Computed values

r2SCAN gives the (112) surface of Sc4Hf3O12 (space group P-1) an E_surf of 1.02 J/m^2. r2SCAN predicts that the (102) surface of stannite Cu2HgSnSe4 (space group I-42m) (remark: on (102), next to Se and Sn) has an E_ads(dissociated H2, adjacent fragments, r2SCAN) of 0.08 eV. r2SCAN predicts that Ti5CoSb2 (space group I4/mcm) has a net magnetization of 0.34 Bohr magnetons per atom. As measured, Al3C3Sc (P63/mmc) has a volume of 11.68 Å³/atom (diffraction). r2SCAN predicts that Al3C3Sc (space group P63/mmc) has a cell volume per atom of 11.6 Å^3/atom. r2SCAN gives Mg2Si2Sm (space group P4/mmm) a K_0 of 74 GPa. r2SCAN predicts that Lu7Ru2Te2 (space group Imm2) has a calculated bandgap of 0.00 eV. r2SCAN+rVV10 predicts that La2SbBr2 (space group R-3m) has an elastic shear modulus of 13 GPa and a Young's modulus (Y) of 34 GPa. r2SCAN predicts that MgSc2Th (space group P4/mmm) has an elastic shear modulus of 33 GPa and a Young's modulus (Y) of 80 GPa. HSE06 predicts that C2CsN5 (space group C2/c) has a calculated smallest direct band-gap energy E_g,dir of 5.59 eV and a calculated E_g^SOC of 5.59 eV. r2SCAN+rVV10 gives BBaS3(11-2) (space group P21/c) an E_surf of 0.52 J/m^2. r2SCAN predicts that Y2AgAl3 (space group R-3m) has an enthalpy of formation of -0.51 eV atom⁻¹. r2SCAN+rVV10 predicts that Gd2PbRh2 (space group Cmmm) has a K_0 of 92 GPa. r2SCAN gives Cu2GeS2Te2Zn (space group C2) an enthalpy of formation of -0.36 eV atom⁻¹. r2SCAN+rVV10 predicts that aluminum monosulfide (space group P63/mmc) has a mass per unit volume of 2.24 g/cm3, an E_compound − E_competing phases of 39 meV per atom and an E_coh of 4.42 eV atom⁻¹. r2SCAN predicts that FePd5(010) (space group Cmmm) has a molecular H2O adsorption energy (DFT, r2SCAN) of -0.38 eV. r2SCAN+U gives O4Ti2V(010) (space group Fdd2) an E_vac − E_VBM of 3.98 eV. RPBE predicts that B4NiY(111) (space group I4/mmm) (remark: on (111), next to Ni) has a dissociation barrier of adsorbed H2 (RPBE) of 0.26 eV and a RPBE transition-state energy for H2 dissociation of 0.20 eV. r2SCAN gives Cu7Pd (space group Cmmm) an average energy of a set of vacancies of 1.15 eV. r2SCAN+rVV10 gives Ba3Si2As4 (space group C2/c) a lowest energy change on exchanging the positions of two dissimilar atoms of 2.16 eV. r2SCAN+rVV10 predicts that trigonal iron thiogallate has an enthalpy of formation of -0.72 eV atom⁻¹. HSE06 gives tin(II) oxide carbodiimide (space group Pccn) a calculated smallest direct band-gap energy E_g,dir of 2.10 eV and a calculated E_g^SOC of 1.70 eV. r2SCAN+rVV10 predicts that F8OSb2 (space group P2/c) has an elastic shear modulus of 12 GPa and a Young's modulus (Y) of 31 GPa. r2SCAN predicts that L21 Co2FeGe has a K_0 of 212 GPa. HSE06 gives Ga5La3O14Zr (space group P321) a calculated bandgap of 5.59 eV.